Calculated properties

formula & symmetry & system & functional & remark & highest Γ-point phonon frequency [cm^-1] & observed \\
\hline
In₃PAs₂ & I-4m2 & - & DFT (PBEsol) & without LO-TO splitting & 297 & - \\
MoAl2 & P4/mmm & +1.5% biaxial strain in the (001) plane & DFT (PBE) & without LO-TO splitting & 351 & - \\
half-Heusler ThPtSn & - & - & DFT (PBEsol) & without LO-TO splitting & 143 & - \\
TiCoAl₂ & Fm-3m & - & DFT (PBE) & without LO-TO splitting & 348 & - \\
InSnTe₂ & P4/mmm & - & r2SCAN meta-GGA & without LO-TO splitting & 97 & - \\
ordered Sr₀.₅Ca₀.₅HfO₃ & Cmmm & - & r²SCAN+D3(BJ)-ATM & without LO-TO splitting & 798 & - \\
GaYN₂ & P3m1 & - & MACE-MPA-0 (machine-learned potential) & without LO-TO splitting & 520 & - \\
hexagonal cadmium(II) telluride & - & - & DFT (PBEsol) & without LO-TO splitting & 144 & CdTe (F-43m): highest zone-centre phonon = 141 cm⁻¹ (Raman scattering) \\